DFT results

GaLiS$_2$ in P2$_1$, uniaxially strained by +2.4% along [100] by PBEsol => energy relative to the unstrained cell 1.697 meV/atom, uniaxial stress, positive in tension 1.230 GPa
InAl3N4 in Cm, +1.5% uniaxial strain along [010] by PBEsol => volume 11.7 Å³/atom
KLaO$_6$Ru$_2$ in Amm2, +4.5% (001) biaxial strain by rev-vdW-DF2 => volume 13.0 Å³/atom
Au$_3$O$_8$Pb$_2$Sb$_3$ in R32 by SevenNet-0 (machine-learned potential) => formation energy -0.58 eV/atom
corundum O$_3$V$_2$ by PBE (remark: doubtful: it includes the strain energy of another functional's geometry) => formation energy -2.26 eV/atom [measured: formation enthalpy -290 kcal/mol (298 K)]
Ni4Bi3Sb in P-6m2 by MACE-MPA-0 (machine-learned potential) => lowest optical phonon at the zone centre (negative if imaginary) 59.40 cm⁻¹
antifluorite Br$_6$K$_2$Re, -2% (111) biaxial strain by PBE (remark: not the ground state) => volume 32.7 Å³/atom [measured: unstrained Br6K2Re (Fm-3m): volume 31.65 Å³/atom (diffraction)]
Al$_3$AsP$_2$ in P3m1, -3.6% (0001) biaxial strain by HSE06@PBE => calculated smallest direct gap 3.009 eV